DFT results

crystal  symmetry  lab value  method  remark  result
Rb₂ZrSnS₄  C2/c  -  r²SCAN+rVV10  -  ΔEf -1.43 eV per atom
CaRuSiO₅  C2/c  -  r2SCAN meta-GGA  -  maximum local magnetic moment 0.85 μ_B; magnetization 0.00 T; magnetic energy difference ΔE = E_other − EFM (lowest-energy other order) -135.2 meV per magnetic atom
Na5TlS4  I-42d  -  r2SCAN meta-GGA  -  density ρ 2.77 g/cm3; formation energy ΔEcp relative to the most competing phases 162 meV per atom; cohesive energy Ec 2.84 eV per atom
Pt4Sn6Sb3Te3  R3  -  r2SCAN meta-GGA  -  average volume per atom 26.7 Å3/atom
MoTcFeB₂  Cmmm  -  r2SCAN meta-GGA  -  maximum local magnetic moment 2.72 μ_B; magnetization 0.00 T; absolute value of the spin polarization at EF 0.0 %; magnetic energy difference ΔE = E_other − EFM (lowest-energy other order) -144 meV per magnetic atom
LiFe₂SbO₆  Fdd2  -  r²SCAN+U  -  maximum local magnetic moment 3.97 μ_B; magnetization 0.00 T; magnetic energy difference ΔE = E_other − EFM (lowest-energy other order) -15 meV per magnetic atom
MoCrP  Pnma  -  r2SCAN meta-GGA  -  density ρ 7.64 g/cm3; formation energy ΔEcp relative to the most competing phases 52 meV per atom; cohesive energy Ec 4.59 eV per atom; DOS at EF 0.68 per eV per atom
EuAu₂In  Fm3̄m  -  DFT (PBE)  -  magnetic moment 0.00 Bohr magnetons per atom
HoTeF  P3̄m1  -  r²SCAN+rVV10  4f levels left out  calculated energy band gap 1.35 eV
ferric arsenate  C222₁  FeAsO4 (P21/c): volume 12.36 Å³/atom (diffraction)  r²SCAN+U  -  average volume per atom 16.1 Å3/atom
YbAuBi  F4̄3m  -  r2SCAN meta-GGA  -  ΔEf -0.81 eV per atom
ThFe₂Zn₂  I4/mmm  -  r2SCAN meta-GGA  -  average volume per atom 17.5 Å3/atom